Experimentally, ZnSnP2 (I-42d) has a bulk modulus of 69.4 GPa (chalcopyrite, 298 K). At the B3LYP level, chalcopyrite ZnSnP2 (I-42d) shows a bulk modulus B of 64 GPa.
As measured, FeTiO3 (R-3) has a bulk modulus of 177 GPa (ilmenite, single crystal, isothermal, K' assumed 4, diamond anvil cell XRD). According to LDA, ilmenite iron titanium trioxide has a bulk modulus B of 224 GPa.
Experimentally, TmPO4 (I41/amd) has a bulk modulus of 144 GPa (zircon, 300 K, high-pressure XRD). At the HSE06, Reuss's bound, as under hydrostatic pressure level, TmPO4 (I41/amd) shows a bulk modulus B of 151 GPa.
Experiment gives Al2Mn3Si3O12 (Ia-3d) a bulk modulus of 178.8 GPa (spessartite, garnet, single crystal, 298 K, adiabatic, 95 mol% spessartite). According to AM05, spessartine (Al2Mn3Si3O12) has a bulk modulus B of 164 GPa.
At the PBEsol, Reuss's bound at 300 K, on the crystal relaxed again in that level, HoMnO3 (P63cm) shows a bulk modulus B of 160 GPa.
At the MS2 level, eta-Ni3Ti (P63/mmc) shows a bulk modulus B of 219 GPa.
According to RPBE, Reuss's bound, as under hydrostatic pressure, YAB (yttrium aluminium borate) (R32) has a bulk modulus B of 165 GPa.
At the HSE06 level, braunite (Mn7SiO12) shows a bulk modulus B of 191 GPa.
Experiment gives InAs (F-43m) a bulk modulus of 58.1 GPa (zincblende). At the BEEF-vdW level, zinc-blende InAs (F-43m) shows a bulk modulus B of 45 GPa.
Experimentally, BaWO4 (I41/a) has a bulk modulus of 57 GPa. According to AM05, scheelite-type barium tungsten oxide (I41/a) has a bulk modulus B of 57 GPa.
At the r2SCAN0 level, Cs2W3O12Te (P63) shows a bulk modulus B of 59 GPa.
In the lab, LuPO4 (I41/amd) shows a bulk modulus of 169.3 GPa (Hill average of elastic constants measured by Brillouin scattering). According to PBEsol, Reuss's bound at 300 K, on the crystal relaxed again in that, zircon-type lutetium(III) phosphate (I41/amd) has a bulk modulus B of 146 GPa.
In experiments on CaMgSi2O6 (C2/c), the bulk modulus is 104.1 GPa (monoclinic clinopyroxene, single crystal, 300 K, single-crystal XRD in diamond anvil cell). At the LDA level, diopside (calcium magnesium disilicate) (C2/c) shows a bulk modulus B of 121 GPa.
Experiment gives HoPO4 (I41/amd) a bulk modulus of 152 GPa (zircon, single crystal, 300 K, high-pressure single-crystal XRD). At the MS2 level, zircon-type holmium(III) phosphate shows a bulk modulus B of 154 GPa.
In experiments on HfB2O5 (P21/c), the bulk modulus is 223 GPa (single crystal, synchrotron single-crystal X-ray diffraction in a diamond anvil cell). At the rev-vdW-DF2 level, beta-HfB2O5 shows a bulk modulus B of 230 GPa.
Experimentally, BiFeO3 (R3c) has a bulk modulus of 100 GPa (powder, synchrotron XRD in a diamond anvil cell at room temperature). At the LAK, Reuss's bound, as under hydrostatic pressure level, alpha-bismuth iron oxide shows a bulk modulus B of 87 GPa.